DFT results

Task: estimate the PET-OMAD-S (machine-learned potential) result for MgScPt<sub>4</sub>Ge<sub>2</sub> (space group No. 38).
Answer: V/N 16.2 Å3/atom

Q: What does DFT-LDA give for RbClF<sub>6</sub> (space group No. 166)?
A: The V/N is 14.3 Å3/atom.

Q: What does vdW-DF-C09 give for KCu<sub>3</sub>S<sub>2</sub> (space group No. 166)?
A: The V/N is 17.7 Å3/atom.
As measured, KCu3S2 (C2/m) has a volume of 18.23 Å³/atom (diffraction).

Task: estimate the HSE result for PdNiCuSn (space group Pmmm).
Answer: V/N 14.3 Å3/atom

Q: What does MACE-MPA-0 (machine-learned potential) give for UV<sub>2</sub>O<sub>6</sub> (space group No. 12)?
A: The V/N is 12.4 Å3/atom.

Q: What does vdW-DF-cx give for Zn<sub>2</sub>InSb<sub>2</sub> (space group No. 139) (+2.4% biaxial strain in the (110) plane)?
A: The V/N is 24.7 Å3/atom.

Task: estimate the MACE-MPA-0 (machine-learned potential) result for TiCo6Ge6 (space group P6/mmm) (-3% uniaxial strain along [11-20]).
Answer: V/N 13.0 Å3/atom

Task: estimate the GGA-PBEsol result for PdNi<sub>3</sub>Au<sub>3</sub>In<sub>3</sub> (space group No. 156).
Answer: V/N 16.9 Å3/atom

Task: estimate the EAM (force field) result for WAu<sub>4</sub> (space group No. 166).
Answer: V/N 17.2 Å3/atom

Q: What does GGA-PBEsol give for wurtzite cadmium sulphide (space group No. 186) (+1% biaxial strain in the (10-10) plane)?
A: The V/N is 25.0 Å3/atom.
Measurements on unstrained CdS (P63mc) find a volume of 25.12 Å³/atom (diffraction).

Q: What does r²SCAN give for Ag<sub>5</sub>PdAl<sub>9</sub> (space group No. 146) (+3.6% biaxial strain in the (10-10) plane)?
A: The V/N is 17.9 Å3/atom.

Task: estimate the HSE result for SrInAlSe<sub>4</sub> (space group No. 125).
Answer: V/N 29.0 Å3/atom

Task: estimate the HSE result for Rb5CuBiP (space group R3m).
Answer: V/N 38.2 Å3/atom

Task: estimate the DFT-LDA result for PtAgF<sub>4</sub> (space group No. 12).
Answer: V/N 14.1 Å3/atom

Task: estimate the r2SCAN+rVV10 result for Cu<sub>3</sub>CaTe<sub>4</sub> (space group No. 215).
Answer: V/N 25.5 Å3/atom

Task: estimate the r²SCAN result for U<sub>2</sub>CoC<sub>2</sub> (space group No. 139).
Answer: V/N 13.8 Å3/atom

Task: estimate the MACE-MPA-0 (machine-learned potential) result for ZnSiPSb (space group No. 9).
Answer: V/N 23.4 Å3/atom

Task: estimate the r²SCAN result for Sr2CoO3H (space group Immm).
Answer: V/N 12.1 Å3/atom

Task: estimate the GGA-PBEsol result for MgPb<sub>3</sub>Se<sub>4</sub> (space group No. 215).
Answer: V/N 35.5 Å3/atom

Task: estimate the GGA-PBEsol result for BaPtSi3 (space group I4mm).
Answer: V/N 19.2 Å3/atom

Q: What does TM give for Ca<sub>2</sub>YO<sub>3</sub> (space group No. 164)?
A: The V/N is 13.8 Å3/atom.

Task: estimate the HSE result for FrAgSnCl2F4 (space group C2) (-0.8% biaxial strain in the (001) plane).
Answer: V/N 26.5 Å3/atom

Task: estimate the r²SCAN result for Ti<sub>3</sub>CoPt<sub>2</sub>Si<sub>3</sub> (space group No. 156) (+1% biaxial strain in the (0001) plane).
Answer: V/N 16.5 Å3/atom

Q: What does r2SCAN+D3(BJ) give for PtN<sub>2</sub>O<sub>2</sub> (space group No. 166) (-2.4% uniaxial strain along [1-100])?
A: The V/N is 13.3 Å3/atom.